r²SCAN predicts that a sheet of MoSeTe (Pmn21) (1 layer) has a theoretical Eg (direct) of 0.354 eV. LDA gives the (110) cubic BN surface (thickness t = 12.8 Å) a theoretical Eg (direct) of 2.902 eV. When BN (hexagonal (h-BN), P63/mmc) is measured, the smallest direct gap is 6.45 eV (film, doped, 300 K, photocurrent excitation spectroscopy). RPBE predicts that the (10-10) wurtzite InAs surface (P63mc) (thickness t = 3.8 Å) has a theoretical Eg (direct) of 1.625 eV. Experiment gives InAs (wurtzite, P63mc) a band gap of 0.48 eV (nanostructure, 10 K, polarized photocurrent spectroscopy). WC predicts that the (11-20) Cd2AsCl surface (P3m1) (thickness t = 8.9 Å) has a theoretical Eg (direct) of 0.695 eV. PBEsol predicts that the (110) surface of zinc-blende GaN (F-43m) (11.2 Å film) has a theoretical Eg (direct) of 1.494 eV. In the lab, bulk GaN (zincblende, F-43m) shows a band gap of 3.23 eV (direct, modulated photoreflectance). HSE06@PBE gives ferroelectric orthorhombic HfO2 a theoretical Eg (direct) of 6.515 eV. Measurements on HfO2 (phase not stated) find a smallest direct gap of 5.9 eV. HSE06@PBE predicts that a nanosheet of In6Se3Te2S (Cm) (thickness 1 layer) has a theoretical Eg (direct) of 2.318 eV. HSE06 predicts that a nanosheet of α-GeSe (Pnma) (thickness 1 layer) has a theoretical Eg (direct) of 1.618 eV. Experimentally, GeSe (Pnma) has a smallest direct gap of 1.52 eV (nanostructure, 4 layers, diffuse reflectance). PBE0@PBE gives the (100) matlockite-type BaFCl surface (thickness t = 10.9 Å) a theoretical Eg (direct) of 6.781 eV. LDA predicts that CaI2 (Pnnm) has a theoretical Eg (direct) of 3.078 eV. rev-vdW-DF2 gives ordered WS1.5Se0.5 (Pmc21) a theoretical Eg (direct) of 1.332 eV. HSE06 gives the (110) sphalerite ZnTe surface (thickness t = 8.6 Å) a theoretical Eg (direct) of 2.727 eV. When bulk ZnTe (F-43m) is measured, the band gap is 2.26 eV. LAK gives the (11-20) ordered CsBr0.5Cl0.5 surface (R-3m) (thickness t = 7.5 Å) a theoretical Eg (direct) of 4.320 eV. HSE06@PBE predicts that the (010) ordered Ge0.5Si0.5O2 surface (Cmmm) (thickness t = 9.2 Å) has a theoretical Eg (direct) of 3.925 eV. HSE06@PBE gives α-quartz GeO2 a theoretical Eg (direct) of 5.358 eV. Measurements on it find a band gap of 6.6 eV (hexagonal, quartz type). GLLB-SC gives a (010)-oriented film of CsRbAu2Se2 (thickness t ≈ 11 Å (ordered-cell indices)) a theoretical Eg (direct) of 3.480 eV.